First-principles data

| crystal | symmetry | case | functional | remark | result | experimental value |
|---|---|---|---|---|---|---|
| TiVNbN₃ (titanium vanadium niobium nitride) | P3m1, trigonal | - | DFT (PBE) | - | calculated band gap E_g 0.00 eV | - |
| Ni₃Cu₅ intermetallic | Cm, monoclinic | (001) in-plane biaxial strain of +1.5% | DFT (PBE) | doubtful | electronic DOS in a window of about ±0.2 eV centered on the Fermi energy 0.777 states/eV per atom | - |
| Ag6BiSbSe6 | R3 | +1.5% shear strain between [11-20] and [1-100] | HSE06@PBE | - | calculated band gap E_g 1.38 eV | - |
| BiSe (bismuth selenide) | F4̄3m, cubic | - | GFN1-xTB (tight binding) | - | energy difference ΔE with respect to the P3̄m1 phase 629.1 meV atom⁻¹ | - |
| ordered Sn₀.₁₂₅Ge₀.₈₇₅ | P4̄3m, cubic | constrained to the SnSi₇ lattice | DFT (r2SCAN) | - | modulus of rigidity (Hill average) 53.60 GPa; Young's modulus (Voigt–Reuss–Hill average) 137.9 GPa; C11 158.2 GPa; C12 82.26 GPa; C44 67.52 GPa; isotropic Poisson ratio (VRH) 0.286 | - |
| Ta2W3 | Fmmm | -1.2% biaxial strain in the (010) plane | EAM (force field) | - | volume per atom 16.3 Å³ per atom | - |
| hcp Hf | P63/mmc | - | DFT (PBEsol) | - | electronic DOS in a window of about ±0.2 eV centered on the Fermi energy 0.818 states/eV per atom; average Fermi velocity 3.524 10⁵ m/s | - |
| willemite-II N₄Si₃ | I4̄3d, cubic | - | DFT (LDA) | - | bulk modulus K 263 GPa | N4Si3 (P63/m): bulk modulus = 270 GPa (equation of state) |